According to r²SCAN, Ga2InAs2Sb [P3m1, #156] has a mean atomic volume of 27 Å3/atom. At the MACE-MPA-0 (machine-learned potential) level, rocksalt barium sulfide (3 GPa) shows a mean atomic volume of 32 Å3/atom. When BaS (Fm-3m) at ambient pressure is measured, the volume is 32.58 Å³/atom (diffraction). At the GGA-PBEsol level, ZnMgO2 [P-6m2, #187] (under uniaxial strain of +1.6% in the [0001] direction) shows a mean atomic volume of 11 Å3/atom. At the GGA-PBE level, Cd3B2Sn3C2 [P-6m2] shows a mean atomic volume of 18 Å3/atom. At the GGA-PBE level, PdPb2 [I4/mcm] (-3% uniaxial strain along [001]) shows a mean atomic volume of 24 Å3/atom. Experiment gives unstrained PdPb2 (I4/mcm) a volume of 22.95 Å³/atom (diffraction). At the RPBE level, AlB2-type titanium diboride (biaxially strained by -3% in the (11-20) plane) shows a mean atomic volume of 8 Å3/atom. As measured, unstrained TiB2 (P6/mmm) has a volume of 8.55 Å³/atom (diffraction). At the CHGNet 0.3.0 (machine-learned potential) level, VTiCa2O6 [P4/mmm, #123] shows a mean atomic volume of 12 Å3/atom. At the PBE+U level, Tl2ZnFeF7 [Imma] shows a mean atomic volume of 16 Å3/atom.